Calculated properties

1. InGa2Al2As5 (space group Cm, no. 8), -2% isotropic strain within the (001) plane: DFT-r2SCAN effective mass of electrons 0.09 m0
2. AgCuBr2 (space group P3m1, no. 156), +0.5% isotropic strain within the (0001) plane: GFN1-xTB (tight binding) E(ε) − E(0) 0.205 meV per atom, average in-plane stress (σxx + σyy)/2 (tensile > 0) 0.231 GPa
3. MnZnAl4Te8 (space group C2, no. 5), +1% isotropic strain within the (001) plane: PW91 net magnetization 0.36 μ_B/atom
4. Ga7P6As (space group Imm2, no. 44): MACE-MPA-0 (machine-learned potential) elastic-constant Debye temperature TD 379.1 K
5. TaNbO5 (space group Cm, no. 8): MACE-MPA-0 (machine-learned potential) E_f -2.79 eV per atom
6. NiCoAl (space group F-43m, no. 216), -2.25% (001) biaxial strain, out-of-plane dimension fixed: DFT-PBEsol average DOS within approximately ±0.2 eV of the Fermi level 1.506 states/eV per atom, Fermi-surface average of vF 1.625 10⁵ m/s, DOS spin polarization near EF -65.23 %, maximum atom-resolved spin moment 0.620 μB
7. Y3Sc4N7 (space group C2/m, no. 12), C2/m ordering, 43% unlike pairs: LAK (remark: doubtful: it includes the strain energy of another functional's geometry) total energy with respect to the C2/m configuration with 48% unlike-atom pairs -0.911 meV per atom
8. HfRu2NbO8 (space group P2/m): SevenNet-l3i5 (machine-learned potential) bulk modulus 234 GPa
9. ScVC2 (space group R-3m): DFT-PBE calculated Eg 0.00 eV
10. InAlP2 (space group P-4m2, no. 115), -1.5% isotropic strain within the (001) plane: DFT-PBEsol volume 22.4 Å³ per atom
11. Al4Se3Te3 (space group P2/m, no. 10), +1.5% isotropic strain within the (001) plane: PBE+D3(BJ) volume 24.1 Å³ per atom
12. tetragonal LaOBiS2, -0.75% strain applied along the [110] axis: r²SCAN+rVV10 (remark: without LO-TO splitting) highest phonon wavenumber at q = 0 (without LO–TO splitting) 507 cm-1
13. ZnIn2GeO6 (space group R-3, no. 148): DFT-PBE length of lattice vector a 5.421 angstrom, cell length c 13.70 angstrom, calculated density 6.628 g/cc, average nearest-neighbour interatomic distance 1.993 angstrom
14. Pb2TaSnO6 (space group P4/mmm, no. 123): LAK (remark: doubtful: it includes the strain energy of another functional's geometry) E_f -1.98 eV per atom
15. La2RuAlO6 (space group P4/mmm, no. 123): DFT-PBEsol volume 11.4 Å³ per atom
16. CdHg3S3Se (space group Amm2, no. 38): Stillinger-Weber (force field) bulk modulus 63 GPa
17. YGa2AlN4 (space group P-42m): HSE06@PBE calculated smallest direct gap 3.183 eV
18. TaWSe4 (space group C2/m, no. 12): PBE+D3(BJ) length of lattice vector a 25.91 angstrom, cell length b 3.352 angstrom, cell length c 5.810 angstrom, calculated density 9.194 g/cc, average nearest-neighbour interatomic distance 2.550 angstrom, β angle of the conventional unit cell 102.9 deg; vs expt.: W0.50Ta0.50Se2 (alloy, CdCl2 type, R-3m): density = 8.999 g/cm³ (powder, X-ray density)
19. Mo3FeN4 (space group P2/m): DFT-PBE net magnetization 0.33 μ_B/atom
20. Sb2Se2Te (space group R-3m), +2% biaxial strain in the (0001) plane: PBE+D3 volume 30.0 Å³ per atom; vs expt.: unstrained Sb2Se2Te (R3m): volume = 28.79 Å³/atom (diffraction)
21. HfWO4 (space group P21/c, no. 14), -1% strain applied along the [010] axis: DFT (LDA) length of lattice vector a 5.686 angstrom, cell length b 4.758 angstrom, cell length c 5.728 angstrom, calculated density 10.21 g/cc, average nearest-neighbour interatomic distance 1.995 angstrom, distance from hafnium to the closest atom in its first coordination shell 2.033 angstrom
22. Ca2TiNbO6 (space group P4/mmm, no. 123): DFT-PBE volume 12.4 Å³ per atom
23. Hf3Se5Te, sheet, +1.6% uniaxial strain along a shortest lattice vector, other dimensions held: HSE06@PBE calculated smallest direct gap 2.124 eV
24. PtNi3Ge4 (space group R3, no. 146): MACE-MPA-0 (machine-learned potential) E_f -0.20 eV per atom
25. SnPtS4 (space group P3m1, no. 156), +1.6% isotropic strain within the (0001) plane: PBE+D3(BJ) lowest Γ-point phonon frequency excluding acoustic modes (imaginary reported as negative) 30.25 cm-1, average electronic part of the relative permittivity 11.45, static refractive index n(0) averaged over directions 3.383
26. Sn7Si5 (space group P3m1, no. 156): revPBE average DOS within approximately ±0.4 eV of the Fermi level 0.117 states/eV per atom
27. LiAg2Sn (space group Fm-3m, no. 225), in the LiPd2Sn lattice: BLYP average DOS within approximately ±0.2 eV of the Fermi level 0.225 states/eV per atom, Fermi-surface average of vF 12.10 10⁵ m/s, shear modulus (VRH average) 21.33 GPa, Young's modulus E in the Hill approximation 60.02 GPa, second-order elastic constant C11 117.5 GPa, second-order elastic constant C12 103.2 GPa
28. PbGeBi2 (space group R3m, no. 160): PBE+D3(BJ) (remark: doubtful: it relaxed to a cell whose proportions differ from the given one's by over 8%) E_f 0.19 eV per atom
29. YGaN2 (space group P3m1, no. 156): DFT-r2SCAN (remark: doubtful) directionally averaged hole effective mass (harmonic mean) 1.691 m0
30. D023 TiAl3 (space group I4/mmm): optB86b-vdW volume 15.7 Å³ per atom
31. C54 TiSi2, +0.75% strain applied along the [100] axis: DFT-PBEsol average DOS within approximately ±0.2 eV of the Fermi level 0.376 states/eV per atom
32. Pt4GeSi3 (space group Pmc21, no. 26), uniaxial strain ∥ [010]: +2%, transverse dimensions constant: DFT-r2SCAN (remark: doubtful: the average over energy may be far from the value at the Fermi level itself, and can even change the other way) average DOS within approximately ±0.4 eV of the Fermi level 0.248 states/eV per atom